DFT results

formula; space group; case; method; remark; result; experiment
distorted 1T-NbTe2; -; +1.5% [010] uniaxial strain; DFT-LDA; -; "average DOS within approximately ±0.2 eV of the Fermi level 0.409 states/eV per atom; energy relative to the unstrained structure 1.651 meV/atom; uniaxial stress σ (positive in tension) 1.450 GPa"; -
Na6AsPS8; #6; -; vdW-DF-cx; doubtful; CBM effective mass 1.98 mₑ; -
C2H2N2S; #62; under an applied pressure of 4 GPa; r2SCAN+D3(BJ); -; volume strain εV -20.22 %; -
CrOF2; #15; -; AM05; -; atomic volume 11 Å^3/atom; -
ordered Mg0.5Hg0.5PbAs2; #82; with the lattice vectors of MgHgSn2As4; DFT (PBEsol); -; "second-order elastic constant C44 21.81 GPa; ν (Hill average) 0.379; polycrystalline P-wave velocity 3.409 km/s; aggregate shear-wave velocity VS 1.505 km/s; Debye temperature from elastic constants 166.8 K"; -
MnCo2Sn; Fm-3m; +0.5% biaxial strain in the (111) plane; BLYP; -; "average DOS within approximately ±0.2 eV of the Fermi level 0.310 states/eV per atom; mean carrier speed at the Fermi energy 5.633 10⁵ m/s; spin polarization around the Fermi energy 84.65 %; maximum local spin moment 3.115 μ_B"; unstrained MnCo2Sn (L2_1, Fm-3m): ordered moment = 3.6 μB (for Mn)
Pb3Sc2O6; #139; -; DFT (PBEsol); -; computed energy band gap 1.3 eV; -
SnGeSc4S8; R3m; -; mBJ; -; computed energy band gap 1.2 eV; -
LuNbSe4; #15; biaxial ε∥ = +1%, (001) plane; DFT (r2SCAN); -; "lattice parameter a 8.156 Å; b-axis lattice constant 14.16 Å; c lattice constant 6.400 Å; ρ_calc 6.592 g cm⁻³; average distance from each atom to its closest neighbor 2.568 Å; shortest Se–neighbor distance in the first coordination shell 2.442 Å"; -
CoFe; #12; biaxial ε∥ = +1.5%, (001) plane; PET-OMat-S (machine-learned potential); -; atomic volume 11 Å^3/atom; unstrained CoFe (Pm-3m): volume = 11.66 Å³/atom (diffraction)
Ti4FeCo3; #139; I4/mmm site ordering, fraction of unlike pairs = 50%; PET-OMat-S (machine-learned potential); -; "VRH shear modulus G 63.89 GPa; E_VRH 168.8 GPa; frequency of the highest optical mode at Γ in the computed cell 326.5 cm⁻¹; total-energy difference E − E(ordered P4/mmm) 2.781 meV/atom; ν (Hill average) 0.321; polycrystalline P-wave velocity 6.019 km/s"; -
RbScS2; P63/mmc; -; hybrid DFT (HSE06); -; heat of formation -1.9 eV/atom; -